Calculated properties

Compound  Symmetry  Case  experiment  Theory  Remark  Result
As2BaGe6In2  R-3m  start: HSE06  -  G₀W₀@HSE06 with spin-orbit coupling  -  G0W0 class margin 0.04 eV; signed inversion gap at the G0W0 level (negative when bands are inverted) 0.04 eV
TeI2  P42/mnm  -  -  diffusion Monte Carlo on cohesion (with LDA's fixed nodes)  -  diffusion Monte Carlo cohesive energy 1.62 eV/atom
B6CrMo2  R-3m  -  -  r2SCAN  -  calculated energy gap 0.00 eV
F5ScSr  C2/c  -  -  r2SCAN  -  net magnetization 0.00 Bohr magnetons per atom
Ni3Si2Te2  R-3m  spin-paired calculation  -  r2SCAN+rVV10  -  ρ_calc 7.22 g/cc; E_coh per atom 4.39 eV/atom; DOS(EF) 0.504 per eV per atom
Cr2Cu2Li2MgO8Zn  P2/m  -  -  r2SCAN+U  the magnetic order is undecided  maximum local magnetic moment 2.44 Bohr magnetons; saturation magnetisation μ_0M_s 0.00 T; energy by which FM order is favored over the best competing order -32.4 meV per magnetic atom
CdTe  P-3m1  -  CdTe (F-43m): volume = 34.01 Å³/atom (diffraction)  r2SCAN+rVV10  -  V/N 33.7 Å^3/atom
BaTe6WY2  P21/m  -  -  r2SCAN+rVV10  -  ρ_calc 5.94 g/cc; energy relative to competing phases 81 meV/atom; E_coh per atom 4.68 eV/atom; DOS(EF) 0.14 per eV per atom
NbS3Sb  Pnma  (101) face  -  r2SCAN+rVV10  -  WF 3.94 eV
Ge2Te3  C2/c  -  -  rev-vdW-DF2  -  net magnetization 0.00 Bohr magnetons per atom
Cu2HfO3  P-1  -  -  r2SCAN  -  calculated minimum vertical gap between the valence and conduction bands 0.61 eV
O7Tl2V2  Fd-3m  -  -  r2SCAN+rVV10  the magnetic order is undecided  net magnetization 0.02 Bohr magnetons per atom